Calculated properties

Na2ZnGe2Se6 (I4/mcm) was studied in BEEF-vdW, where its a-axis lattice constant equals 7.980 Å and its c-axis length equals 19.194 Å. Measurements on Na2ZnGe2Se6 (I4/mcm) find a = 7.757, c = 18.734 Å (293 K, diffraction). 1T-NiTe2 (P-3m1) was studied in revTPSS, where its a-axis lattice constant equals 3.826 Å and its c-axis length equals 5.264 Å. In the lab, NiTe2 (P-3m1) shows a = 3.869, c = 5.308 Å (melonite, cadmium iodide type). Within rev-vdW-DF2, wurtzite ZnS (P63mc) is found to have an a-axis lattice constant of 3.819 Å and a c-axis length of 6.272 Å. When it is measured, a = 3.822, c = 6.259 Å (hexagonal). CsErZnTe3 (Cmcm) was studied in RPBE, where its a-axis lattice constant equals 4.495 Å, its cell parameter along the b axis equals 17.930 Å and its c-axis length equals 11.868 Å. In experiments on CsErZnTe3 (Cmcm), a = 4.36, b = 16.706, c = 11.534 Å (153 K, diffraction, on the paper's own axes).